Simulation summary

| compound | symmetry | theory | cell length a [Å] | c [Å] | density [g/cc] | lab value |
|---|---|---|---|---|---|---|
| RbAuF6 | R-3 | DFT-HSE06 | 7.800 | 7.743 | 4.841 | a = 7.638 Å (powder X-ray diffraction) |